Calculated properties

| Crystal | Symmetry | Case | Functional | Remark | Result | measured |
|---|---|---|---|---|---|---|
| Al3PdCo2Zr3 | P-62m, No. 189 | - | r2SCAN meta-GGA | - | E_form -0.6 eV/atom | - |
| ordered Sn0.6Ge0.4S0.4Se1.6 | Cm, No. 8 | - | HSE06+D3 | - | calculated band gap Eg 1.0 eV | - |
| HgIn4Te3 | P2/c, No. 13 | As replacing Te (site 2 of 3), 1 in 12 | HSE06 hybrid DFT | - | N(E) within ~0.4 eV of EF 0.319 states/eV per atom | - |
| InAu4Pd | C2/m, No. 12 | (100) slab, 4.3 Å film | MVS | doubtful | E_vac − EF 4.7 eV | - |
| VTa2O6 | P42/mnm, No. 136 | Hf replacing vanadium, 1 in 4 | mBEEF | not the ground state | net spin magnetic moment per cell 11 μB; largest local magnetic moment (spin contribution) 2.500 μB | - |
| Cd2Zn6S5Se3 | P3m1 | - | HSE06 hybrid DFT | - | calculated largest Eg near the Fermi energy 1.841 eV; calculated energy gap between occupied and unoccupied states 1.841 eV | - |
| K5AuCl4 | C2/m | (010) surface, 8.9 Å film | optPBE-vdW | - | ionization energy 5.1 eV | - |
| PtCo4 | I4/m, No. 87 | (110) slab, 4.0 Å film | PBEsol+DMFT | - | maximum long-time d-shell magnetic moment in the paramagnetic phase 1.690 μB; maximum instantaneous local moment of a d shell 1.915 μB; effective mass enhancement 5.115 | - |
| Al5NiPt2Ru2 | P4/mmm, No. 123 | neutral Al-on-Pt antisite, 40-atom cell | r2SCAN meta-GGA | - | maximum atomic displacement in the host lattice 0.111 Å | - |
| ordered In0.1Ga0.1Al0.8N | P4/m, No. 83 | - | DFT-LDA | - | E_form -1.3 eV/atom | - |
| IrF4 | Fdd2 | (100) surface, 14.0 Å film | r2SCAN meta-GGA | - | magnetization M 0.3 μB per atom | - |
| orthorhombic NiGe | Pnma | - | SevenNet-l3i5 (machine-learned potential) | - | V/N 14 Å^3/atom | volume = 13.40 Å³/atom (diffraction) |
| Ag5Ca | F-43m, No. 216 | neutral Ca vacancy, 24-atom cell | r2SCAN meta-GGA | - | mean outward NN displacement Δr around the defect -0.027 Å; maximum atomic displacement in the host lattice 0.051 Å | - |
| Hf2W4Mo2Si15As | Amm2 | - | DFT (PBEsol) | - | N(E) within ~0.4 eV of EF 0.278 states/eV per atom | - |
| Sn7Ge6Si3 | Pm | neutral Ge vacancy (site 4 of 6), 32-atom cell, from the pure elements | r2SCAN meta-GGA | - | formation energy E_f 1.0 eV | - |
| HgCd5S4Se2 | P3m1, No. 156 | neutral S vacancy (site 4 of 4), 36-atom cell, from the pure elements | r2SCAN meta-GGA | - | formation energy E_f 3.1 eV | - |
| Hg2Zn2S3Se | Cm | - | DFT (PBEsol) | - | elastic-constant Debye temperature TD 218.1 K | - |
| ordered BeSn0.5Ge0.5As2 | I-4, No. 82 | - | r2SCAN meta-GGA | - | a-axis lattice constant 5.515 Å; lattice parameter c 11.06 Å | - |
| TaNb4TiC6 | P1, No. 1 | neutral C vacancy (next to 4 Nb and 2 Ta), 36-atom cell, from the pure elements | r2SCAN meta-GGA | - | formation energy E_f 0.4 eV | - |
| Y3ScGe8 | C222 | - | r²SCAN+SOC | doubtful: it includes the strain energy of another functional's geometry | E_form -0.5 eV/atom | - |
| NiAs-type IrSb | - | - | optPBE-vdW | - | N(E) within ~0.2 eV of EF 0.484 states/eV per atom; ⟨vF⟩ 7.391 10⁵ m/s | - |
| Y2ScAlO6 | C2/m | Cl substituting for O (3-fold site), 1 in 36 | r2SCAN meta-GGA | - | net spin magnetic moment per cell 1 μB; largest local magnetic moment (spin contribution) 0.099 μB | - |
| ordered Cr3Sn0.5Si0.5 | Pm-3, No. 200 | - | HISS | - | V/N 12 Å^3/atom | - |
| TiRuO3 | P21/m | (100) surface, 10.4 Å film | SOGGA | - | ionization energy 5.5 eV | - |
| Ca4BiTe2Br | I4/mmm | - | HSE06 hybrid DFT | - | calculated band gap Eg 1.8 eV | - |
| manganese gallate | C2/m, No. 12 | (110) slab, 14.3 Å film | HSE06 hybrid DFT | not the ground state | largest local magnetic moment (spin contribution) 4.417 μB | - |
| RuY3Ba | Pmma, No. 51 | (001) slab, 19.9 Å film | r²SCAN+SOC | - | N(E) within ~0.2 eV of EF 1.011 states/eV per atom | - |
| Au3Pt4 | R-3m, No. 166 | Pd replacing Pt (site 1 of 2), 6.25% Pd | LAK | - | N(E) within ~0.4 eV of EF 0.904 states/eV per atom | - |
| gallium(II) sulfide | R-3m, No. 166 | Co replacing S, 1 in 14 | rVV10 | - | energy of substitution 4.0 eV | - |
| Sr2Ir2InSi | P4mm | Hf substituting for Sr (9-fold site), 1 in 8 | BEEF-vdW | - | N(E) within ~0.4 eV of EF 0.543 states/eV per atom | - |
| chromium gallium carbide MAX phase | - | Pb replacing Ga, 25% Pb | WC | - | N(E) within ~0.4 eV of EF 0.972 states/eV per atom; net spin magnetic moment per cell 0.000 μB; largest local magnetic moment (spin contribution) 0.000 μB | - |
| Sn3Sb2As | I4/mmm, No. 139 | (100) slab, 8.5 Å film | r2SCAN meta-GGA | - | average nearest-neighbor distance 2.868 Å; distance between the top and bottom atomic planes of the slab 7.238 Å; shortest interatomic distance 2.706 Å | - |